{"formula": "Sc5In2N7", "sg": "I4/mmm", "case": "+1% biaxial strain in the (110) plane", "xc": "GGA-PBE", "length of lattice vector a [angstrom]": 3.234, "c-axis lattice parameter [angstrom]": 32.56, "ρ [g/cm3]": 5.389, "mean NN distance [angstrom]": 2.256, "shortest In nearest-neighbour distance [angstrom]": 2.268, "distance from In to its farthest first-shell neighbor [angstrom]": 2.402}
{"formula": "Sr₆Ru₂ZnO₁₂", "sg": "C2/m", "xc": "GGA-PBE", "length of lattice vector a [angstrom]": 16.67, "b lattice parameter [angstrom]": 5.552, "c-axis lattice parameter [angstrom]": 6.978, "ρ [g/cm3]": 5.521, "mean NN distance [angstrom]": 2.122, "β (conventional cell) [°]": 113.5}
{"formula": "LiFeWO₄", "sg": "P4₃22", "xc": "PBE+U", "length of lattice vector a [angstrom]": 6.211, "c-axis lattice parameter [angstrom]": 8.613}
{"formula": "MoWO₆", "sg": "P4mm", "xc": "r²SCAN", "length of lattice vector a [angstrom]": 5.296, "c-axis lattice parameter [angstrom]": 4.013, "ρ [g/cm3]": 5.545, "mean NN distance [angstrom]": 1.811, "shortest O nearest-neighbour distance [angstrom]": 1.707, "distance from O to its farthest first-shell neighbor [angstrom]": 1.900}
{"formula": "WSiC₂", "sg": "P3m1", "xc": "GGA-PBEsol", "length of lattice vector a [angstrom]": 3.093, "c-axis lattice parameter [angstrom]": 11.08, "ρ [g/cm3]": 8.537, "mean NN distance [angstrom]": 1.934, "shortest C nearest-neighbour distance [angstrom]": 1.885, "distance from C to its farthest first-shell neighbor [angstrom]": 2.094}
{"formula": "CdZnSSe", "sg": "P3m1", "case": "(0001) biaxial strain, ε = -1.5%", "xc": "DFT-LDA", "length of lattice vector a [angstrom]": 3.895, "c-axis lattice parameter [angstrom]": 6.713, "ρ [g/cm3]": 5.439, "mean NN distance [angstrom]": 2.390, "shortest Zn nearest-neighbour distance [angstrom]": 2.348, "distance from Zn to its farthest first-shell neighbor [angstrom]": 2.397}
{"formula": "InGa2N3", "sg": "P3m1", "case": "-1% biaxial strain in the (0001) plane", "xc": "GGA-PBEsol", "length of lattice vector a [angstrom]": 3.259, "c-axis lattice parameter [angstrom]": 16.30, "ρ [g/cm3]": 6.564, "mean NN distance [angstrom]": 1.965, "shortest Ga nearest-neighbour distance [angstrom]": 1.919, "distance from Ga to its farthest first-shell neighbor [angstrom]": 1.983}
{"formula": "Sc₂YN₃", "sg": "Immm", "xc": "GGA-PBE", "length of lattice vector a [angstrom]": 3.280, "b lattice parameter [angstrom]": 4.675, "c-axis lattice parameter [angstrom]": 9.867, "ρ [g/cm3]": 4.847, "mean NN distance [angstrom]": 2.276}
{"formula": "HfWMo₂N₄", "sg": "P3m1", "case": "under an applied pressure of 7.5 GPa", "xc": "r²SCAN", "length of lattice vector a [angstrom]": 2.869, "c-axis lattice parameter [angstrom]": 11.46, "ρ [g/cm3]": 12.40, "mean NN distance [angstrom]": 2.177, "shortest W nearest-neighbour distance [angstrom]": 2.171, "distance from W to its farthest first-shell neighbor [angstrom]": 2.178}
{"formula": "Sc₄Ga₃BN₈", "sg": "Pm", "xc": "GGA-PBE", "length of lattice vector a [angstrom]": 5.904, "b lattice parameter [angstrom]": 3.375, "c-axis lattice parameter [angstrom]": 9.963, "ρ [g/cm3]": 4.282, "mean NN distance [angstrom]": 1.902, "β (conventional cell) [°]": 90.25}
{"formula": "2H-SiC", "sg": "P63mc", "case": "-1% uniaxial strain along [1-100]", "xc": "GGA-PBE", "length of lattice vector a [angstrom]": 3.070, "c-axis lattice parameter [angstrom]": 5.078, "ρ [g/cm3]": 3.193, "mean NN distance [angstrom]": 1.883, "shortest Si nearest-neighbour distance [angstrom]": 1.883, "distance from Si to its farthest first-shell neighbor [angstrom]": 1.906, "experiment": "unstrained SiC (2H wurtzite, P63mc): a = 3.079, c = 5.053 Å (single crystal, X-ray diffraction), density 3.2 g/cm³ (single crystal, X-ray density, X-ray diffraction)"}
{"formula": "WTiO4", "sg": "Cmmm", "case": "+3% uniaxial strain along [010]", "xc": "GGA-PBEsol", "length of lattice vector a [angstrom]": 6.641, "b lattice parameter [angstrom]": 7.064, "c-axis lattice parameter [angstrom]": 2.804, "ρ [g/cm3]": 7.466, "mean NN distance [angstrom]": 1.981, "shortest Ti nearest-neighbour distance [angstrom]": 1.955}
{"formula": "Ti₃Co₂Ni₂Si₅", "sg": "Pmm2", "case": "(001) biaxial strain, ε = +2%", "xc": "GGA-PBE", "length of lattice vector a [angstrom]": 3.908, "b lattice parameter [angstrom]": 3.976, "c-axis lattice parameter [angstrom]": 11.17, "ρ [g/cm3]": 4.968, "mean NN distance [angstrom]": 2.383, "shortest Ti nearest-neighbour distance [angstrom]": 2.370}
{"formula": "Ti2MoC2Si", "sg": "P63mc", "xc": "GGA-PBE", "length of lattice vector a [angstrom]": 3.075, "c-axis lattice parameter [angstrom]": 17.49, "ρ [g/cm3]": 5.652, "mean NN distance [angstrom]": 2.206}
{"formula": "SnPt₃S₂Se₆", "case": "2D sheet", "xc": "GGA-PBE", "length of lattice vector a [angstrom]": 3.728, "b lattice parameter [angstrom]": 12.88, "mean NN distance [angstrom]": 2.491, "thickness d from the bottommost to the topmost atom [angstrom]": 3.106, "shortest Se nearest-neighbour distance [angstrom]": 2.526, "distance from Se to its farthest first-shell neighbor [angstrom]": 2.728}
{"formula": "CuIn₂Se₃Br", "sg": "P1", "case": "+2% strain applied along the [100] axis", "xc": "GGA-PBE", "length of lattice vector a [angstrom]": 5.983, "b lattice parameter [angstrom]": 5.944, "c-axis lattice parameter [angstrom]": 7.106, "ρ [g/cm3]": 4.876, "mean NN distance [angstrom]": 2.500, "shortest Br nearest-neighbour distance [angstrom]": 2.745}
{"formula": "Ba₃Al₂Si₂", "sg": "Immm", "case": "(001) biaxial strain, ε = +0.5%", "xc": "r²SCAN", "length of lattice vector a [angstrom]": 4.327, "b lattice parameter [angstrom]": 5.167, "c-axis lattice parameter [angstrom]": 19.89, "ρ [g/cm3]": 3.899, "mean NN distance [angstrom]": 2.978, "shortest Al nearest-neighbour distance [angstrom]": 2.553, "experiment": "Ba3Al2Si2 (Immm): a = 4.204, b = 5.081, c = 19.57 Å (diffraction, on the paper's own axes)"}
{"formula": "tungsten trisulfide", "sg": "P6/mmm", "xc": "GGA-PBE", "length of lattice vector a [angstrom]": 9.109, "c-axis lattice parameter [angstrom]": 4.681, "ρ [g/cm3]": 4.148, "mean NN distance [angstrom]": 2.346, "d_min(W–any atom) [angstrom]": 2.340}
{"formula": "RuRhAl₂", "sg": "P4/mmm", "case": "-1% strain applied along the [110] axis", "xc": "GGA-PBE", "length of lattice vector a [angstrom]": 2.990, "c-axis lattice parameter [angstrom]": 6.019, "ρ [g/cm3]": 7.961, "mean NN distance [angstrom]": 2.574, "shortest Rh nearest-neighbour distance [angstrom]": 2.606, "distance from Rh to its farthest first-shell neighbor [angstrom]": 2.627}
{"formula": "InGaAl₂AsSb₃", "sg": "Pm", "case": "-2% strain applied along the [010] axis", "xc": "r²SCAN", "length of lattice vector a [angstrom]": 7.137, "b lattice parameter [angstrom]": 4.235, "c-axis lattice parameter [angstrom]": 7.563, "ρ [g/cm3]": 4.930, "mean NN distance [angstrom]": 2.590, "shortest As nearest-neighbour distance [angstrom]": 2.505}
{"formula": "ZrNb₂MoN₄", "sg": "Cm", "case": "(100) biaxial strain, ε = +3%", "xc": "r²SCAN", "length of lattice vector a [angstrom]": 12.47, "b lattice parameter [angstrom]": 3.085, "c-axis lattice parameter [angstrom]": 5.248, "ρ [g/cm3]": 7.728, "mean NN distance [angstrom]": 2.230, "shortest Zr nearest-neighbour distance [angstrom]": 2.277}
{"formula": "Ba₂Ru₂N₃F₃", "sg": "Fmm2", "xc": "GGA-PBE", "length of lattice vector a [angstrom]": 7.754, "c-axis lattice parameter [angstrom]": 7.257, "ρ [g/cm3]": 4.888, "mean NN distance [angstrom]": 2.230}
{"formula": "post-spinel NaMn₂O₄", "xc": "PBE+U", "length of lattice vector a [angstrom]": 9.005, "b lattice parameter [angstrom]": 2.910, "c-axis lattice parameter [angstrom]": 11.38, "experiment": "a = 8.861, b = 2.841, c = 11.197 Å (1.5 K, neutron powder diffraction, on the paper's own axes)"}
{"formula": "HgZnS2", "sg": "P3m1", "xc": "GGA-PBEsol", "length of lattice vector a [angstrom]": 3.948, "c-axis lattice parameter [angstrom]": 6.579, "ρ [g/cm3]": 6.172, "mean NN distance [angstrom]": 2.378, "shortest S nearest-neighbour distance [angstrom]": 2.311, "distance from S to its farthest first-shell neighbor [angstrom]": 2.518}